Simulation summary

* rhombohedral AsITa (R3m), under an applied pressure of 1 GPa: optB88-vdW (remark: doubtful: the average over energy may be far from the value at the Fermi level itself, and can even change the other way) density of states within about 0.2 eV of the Fermi level 0.619 states/eV per atom
* delta-MoN (P63mc), +3% [0001] uniaxial strain: MS2 computed band gap 0.00 eV; vs measured: unstrained MoN (P63mc): band gap 0 eV (a metal, no gap)
* Janus PtSSe (P3m1), +1.6% biaxial strain in the (0001) plane: PBE+D3(BJ) (remark: doubtful) density of states within about 0.2 eV of the Fermi level 0.156 states/eV per atom
* tetragonal N3Sc2Y (I4/mmm), in the unit cell of Sc2InN3: DFT (PBEsol) bulk modulus 237 GPa
* tetragonal La2NiO6V (P4/mmm): PET-OMat-S (machine-learned potential) (remark: without LO-TO splitting) highest zone-center phonon 714 cm⁻¹
* trigonal MoN2Ti (P-3m1): MACE-MPA-0 (machine-learned potential) bulk modulus 341 GPa
* trigonal Au5Hg (P3m1): PET-OMAD-S (machine-learned potential) shear modulus (Hill average) 15.86 GPa, Young's modulus (Hill average) 45.88 GPa, elastic constant C11 160.7 GPa, elastic constant C12 134.2 GPa, elastic constant C13 128.4 GPa, elastic constant C33 169.1 GPa
* trigonal CNbTa (P3m1): r²SCAN+rVV10 (remark: doubtful: it includes the strain energy of another functional's geometry) formation energy -0.68 eV per atom